Computed values

PET-OMat-S (machine-learned potential) predicts that BaPbV2Se6 [P-6m2] (remark: doubtful: the cell and its end members may not have kept one structure) has an energy of mixing from BaVSe3 and PbVSe3 in the P63/mmc structure of -1.146 meV/atom.
DFT (PBE) gives the rock-salt stannous telluride (001) surface [Fm-3m] (9.6 Å thin film) an electron affinity of 3.88 eV. In experiments on SnTe (Fm-3m), the electron affinity is 4.2 eV (8e+20 carriers per cm³, from Al-Al2O3-SnTe junction, tunnelling).
DFT (r2SCAN) predicts that a neutral Al-site vacancy (V_Al) in In2AlP2As [Imm2] (30 atoms per supercell) has a theoretical widest gap near the Fermi level of 1.354 eV and a theoretical gap between filled and empty levels of 0.000 eV.
DFT (PBEsol) predicts that Ba2NiWO6 [Fm-3m] has a volume of 12.8 Å³ per atom. Measurements on it find a volume of 13.11 Å³/atom (diffraction).
rev-vdW-DF2 gives ordered GeSe0.5Te0.5 [P2_1/m] (remark: doubtful: the gap is so narrow that the bands may be inverted) a mean electron effective mass of 0.21 electron masses.
DFT (LDA) predicts that Ti-site Zr (Zr_Ti) in titanium monosilicide [Cmmm] (with 12.5% zirconium) has a lattice constant a of 3.625 Å, a lattice constant b of 4.158 Å, a lattice constant c of 3.782 Å, a mean distance from the doped site to its 12 nearest neighbours of 2.781 Å and a change in volume per atom of 3.176 %.
PET-OMat-S (machine-learned potential) predicts that CsRbPdHgI6 [I-4m2] has a formation energy of -0.89 eV per atom.
DFT (LDA) predicts that Hf3CN2 [P6_322] has a density of states within about 0.4 eV of the Fermi level of 0.271 states/eV per atom.
HSE06@PBE predicts that a neutral Sn-site vacancy (V_Sn) in KSn2Br5 [I4/mcm] (32 atoms per supercell) has a theoretical widest gap near the Fermi level of 1.749 eV and a theoretical gap between filled and empty levels of 1.611 eV.
PET-OMAD-S (machine-learned potential) predicts that PdAu3 [I4/mmm] has a volume of 16.3 Å³ per atom.
HSE06@PBE gives the wurtzite zinc monosulfide (10-10) surface [P6_3mc] (9.8 Å thin film) a theoretical band gap of 3.51 eV. In the lab, bulk ZnS (2H, P63mc) shows a band gap of 3.91 eV (2 K, gap at Gamma).
rev-vdW-DF2 gives a sheet of Mo2S3Se [P21/m] (1 layer) (remark: doubtful) an ionization potential of 6.17 eV.
rev-vdW-DF2 gives 1T-platinum(IV) selenide a volume of 20.6 Å³ per atom. As measured, PtSe2 (P-3m1) has a volume of 20.18 Å³/atom (diffraction).
hybrid DFT (HSE06) predicts that a two-dimensional (2D) nanosheet of ordered WS1.5Se0.5 [Pmn2_1] (3-layer-thick film) has a theoretical smallest direct gap of 1.579 eV.
DFT (PBEsol) gives Ag5PS4 [Cmc21] a mean electron effective mass of 0.25 electron masses.
HSE06@PBE predicts that the hafnium(IV) silicate (010) surface [Cmmm] (13.1 Å thin film) has a theoretical smallest direct gap of 3.584 eV.
B3LYP+D3(BJ) gives delafossite CuGaO2 [R-3m] a theoretical smallest direct gap of 4.138 eV. When CuGaO2 (Pna21) is measured, the band gap is 1.47 eV (powder, diffuse reflectance absorption edge).
PET-MAD-S 1.6 (machine-learned potential) gives ordered In0.75Ga0.25Sb [P-43m] a bulk modulus of 44 GPa.
DFT (PBEsol) predicts that BaPbNb2O6 [P4/mmm] has a lattice constant a of 4.054 Å and a lattice constant c of 8.121 Å.
DFT (PBEsol) predicts that TaSiC2 [P3m1] has a lattice constant a of 3.199 Å and a lattice constant c of 10.94 Å.
MACE-MPA-0 (machine-learned potential) predicts that a neutral Mg-site vacancy (V_Mg) (site 1 of 2) in Mg4GeSiO8 [P3m1] (supercell size: 28 atoms, reference: pure elements) has a formation energy of 7.36 eV.
HSEsol predicts that a two-dimensional (2D) nanosheet of BiSb3SeS3Te2 has a theoretical band gap of 1.46 eV.
DFT (PBE) predicts that the FeB-type hafnium monosilicide (010) surface (3.8 Å thin film) has a density of states within about 0.2 eV of the Fermi level of 0.620 states/eV per atom.
DFT (PBEsol) predicts that the (11-20) surface of Mg2Zn2S3Se [P3m1] (3.9 Å film) has a surface energy of 0.40 J/m².